Calculated properties

Ni3Sn2Sb2 (C2/m, no. 12) was studied in PBEsol (remark: doubtful: it includes the strain energy of another functional's geometry), where its enthalpy of formation equals -0.2 eV atom⁻¹.

Within LDA, a zinc-blende ZnS(110) slab (F-43m, no. 216) (film thickness 11.6 Å) is found to have a CBM depth below vacuum of 4.0 eV. When it is measured, the electron affinity is 3.8 eV ((110) face, photoemission ionisation energy minus band gap).